At the r²SCAN level, rock-salt titanium monocarbide (under uniaxial strain of -0.5% in the [111] direction) shows a near-Fermi-level density of states (DOS, window half-width ≈ 0.2 eV) of 0.130 states/eV per atom, a Drude ħω_p (rms average over x, y and z) of 3.806 eV, an in-plane Drude plasma frequency of 3.775 eV, an intraband plasma energy for polarisation parallel to the c axis of 3.869 eV, a ρ$_{0λ}$ averaged over transport directions of 23.61 10⁻¹⁶ Ω m² and a resistivity–mean free path product in the basal plane of 24.19 10⁻¹⁶ Ω m².
At the r²SCAN level, Nb4CN3 [P4/mmm] shows a near-Fermi-level density of states (DOS, window half-width ≈ 0.2 eV) of 0.442 states/eV per atom, a Voigt–Reuss–Hill shear modulus of 160.8 GPa, a VRH-averaged elastic modulus E of 413.0 GPa, a C$_{11}$ of 530.3 GPa, a C$_{12}$ of 294.5 GPa and a C$_{13}$ of 135.5 GPa.
According to GGA-PBE, B2 NiAl [Pm-3m] has a near-Fermi-level density of states (DOS, window half-width ≈ 0.2 eV) of 0.420 states/eV per atom, a Fermi-surface average of v$_F$ of 7.331 10⁵ m/s, a Voigt–Reuss–Hill shear modulus of 71.80 GPa, a VRH-averaged elastic modulus E of 187.2 GPa, a C$_{11}$ of 204.8 GPa and a C$_{12}$ of 136.4 GPa. In the lab, it shows a shear modulus of 70 GPa (single crystal, aggregate average of measured single-crystal constants), a Young's modulus of 188 GPa (B2, polycrystal, 298 K, stoichiometric), a C11 of 204.6 GPa (single crystal) and a C12 of 137 GPa.
At the r²SCAN level, GaAl2PN4 [I-42m] (on the lattice of GaAl2BN4) shows a near-Fermi-level density of states (DOS, window half-width ≈ 0.2 eV) of 0.278 states/eV per atom.